First-principles data

| Crystal | Symmetry | Case | Method | Remark | Result | experiment |
|---|---|---|---|---|---|---|
| Ni8Ir | I4/mmm | - | HSEsol | - | magnetization M 0.93 Bohr magnetons per atom | - |
| 1T-hafnium disulphide | P-3m1 | -2% uniaxial strain along [0001] | vdW-DF-C09 | - | theoretical band gap 0.62 eV | unstrained HfS2 (1T octahedral layered, P-3m1): band gap 1.96 eV |
| BiBa2KO5 | Immm | -1.5% biaxial strain in the (010) plane | DFT (r2SCAN) | - | me* 0.76 m0 | - |
| Cd3SnSeTe3 | Amm2 | +4.5% shear strain between [100] and [010] | hybrid DFT (HSE06) | - | mean NN distance 2.809 Å; minimum first-shell distance around Cd 2.696 Å; longest Cd bond length in the first coordination shell 2.988 Å | - |
| C6H10Cl4N4Sn | P-1 | at 2 GPa | rVV10 | - | volume per atom 12.0 A^3/atom | - |
| VFeIrNi | Pmmm | +1% biaxial strain in the (001) plane | DFT-LDA | doubtful | magnetization M 0.40 Bohr magnetons per atom | - |
| MoRu4Cu | I422 | - | DFT (r2SCAN) | - | density of states within about 0.2 eV of the Fermi energy 1.228 states/eV per atom | - |
| Al2PtCo | P21 | +1.5% uniaxial strain along [100], other dimensions held | hybrid DFT (HSE06) | doubtful | energy relative to the unstrained structure 2.648 meV per atom; uniaxial normal stress (compression negative) 4.071 GPa | - |